How well do first-principles methods describe S (P21/c)?

### Density
| source | value | notes |
|---|---|---|
| r2SCAN+D3(BJ) | 2.188 g/cm³ | calculated |
| experiment | 2 g/cm³ | monoclinic, 298 K |

### Volume
| source | value | notes |
|---|---|---|
| r2SCAN+D3(BJ) | 24.33 Å³/atom | calculated |
| rev-vdW-DF2 | 23.91 Å³/atom | calculated |
| PET-OMat-S+D3(BJ) (machine-learned potential) | 23.15 Å³/atom | calculated |
| experiment | 24.41 Å³/atom | diffraction |
| experiment | 26.50 Å³/atom | diffraction |